According to r2SCAN, Zr3Ge3N8 [C2] (-0.5% (100) biaxial strain) has a directionally averaged hole effective mass (harmonic mean) of 1.060 m_e, an energy relative to the unstrained structure of 0.377 meV atom⁻¹ and a direction-averaged in-plane stress σip (positive for tension) of -0.853 GPa.
According to PBE+U, SrAl2TiO6 [I-42m] has a computed Eg^dir of 1.998 eV.
At the r2SCAN level, HfTiSe4 [P2_1/m] shows a V/N of 22 Å³ per atom.
According to WC, Li2CdZnF6 [R3] (+2.4% axial strain along [11-20] at fixed cross-section) has an energy relative to the unstrained structure of 2.055 meV atom⁻¹ and a uniaxial stress (tension positive) of 2.437 GPa.
At the PBEsol level, L21 TmAu2In shows a net spin moment of 0.3 μ_B/atom.
At the PBEsol level, a freestanding sheet of Hf3TaS6Se2 (+3% equibiaxial in-plane strain) shows an average nearest-neighbor distance ⟨dNN⟩ of 2.538 Å, an out-of-plane distance between the outermost atoms of 3.175 Å, a shortest bond length from S to its first coordination sphere of 2.471 Å and a d_max from S to its first coordination shell of 2.569 Å.
At the PBEsol level, SrZrO3 [P4/mbm] shows an isotropic aggregate VS of 4.165 km/s and a Debye temperature derived from elastic moduli of 574.4 K.
At the PBE level, Ga2Al2NAs3 [R3m] shows a computed band gap Eg of 0.0 eV.
According to PBE, Ag2ZnO2 [P2_1/c] (-1% (100) biaxial strain) has an energy relative to the unstrained structure of 1.053 meV atom⁻¹ and a direction-averaged in-plane stress σip (positive for tension) of -1.049 GPa.
At the RPBE level, KCdF3 [Pm-3m] (in the KZnF3 lattice) shows an electron effective mass of 0.47 m_e.
According to PBEsol, alpha-CsSnI3 (+1.6% axial strain along [001] at fixed cross-section) has an energy relative to the unstrained structure of 1.493 meV atom⁻¹ and a uniaxial stress (tension positive) of 0.657 GPa.
According to PBEsol, c-BP (-1.5% (001) biaxial strain) has a V/N of 11 Å³ per atom. As measured, unstrained BP (F-43m) has a volume of 11.77 Å³/atom (diffraction).
According to PBE, AlCNi3 [Pm-3m] (-1.5% biaxial strain in the (001) plane) has an average DOS within approximately ±0.2 eV of the Fermi level of 0.418 states/eV per atom, an energy relative to the unstrained structure of 6.925 meV atom⁻¹ and a direction-averaged in-plane stress σip (positive for tension) of -6.819 GPa.
At the PBEsol level, Mn3Fe3Sn2 [P-6m2] (+1% biaxial strain in (0001), no Poisson relaxation) shows a computed band gap Eg of 0.0 eV.
At the HSE03 level, Na2Sr2CS [P-6] (+3% strain applied along the [0001] axis) shows a computed Eg^dir of 0.471 eV.
At the r2SCAN level, Zn6STe5 [Cm] shows a computed Eg^dir of 1.208 eV.
According to LDA, hexagonal LiO has an electron effective mass of 0.92 m_e.
At the r2SCAN level, Na2HgSiO4 [C2221] shows a formation energy per atom of -2.0 eV per atom.
At the GW (G0W0 from LDA) level, HfZrO4 [P-4m2] (+0.8% (001) biaxial strain) shows a computed Eg^dir of 6.079 eV.
According to PET-OMAD-S (machine-learned potential), CdHgSSe [P3m1] has a formation energy per atom of -0.4 eV per atom.
According to PET-OMat-S (machine-learned potential), K2YCuI6 [Fm-3m] has a formation energy per atom of -1.2 eV per atom.
At the PBE level, Cd5S4Se [R3m] shows a formation energy per atom of -0.6 eV per atom.
At the r2SCAN+D4 level, CdHg3Te4 [P-4m2] shows a V/N of 35 Å³ per atom.
According to SevenNet-0 (machine-learned potential), NbCr2CN2 [P3m1] (remark: without LO-TO splitting) has a highest-frequency Γ mode without LO–TO splitting of 711 cm-1.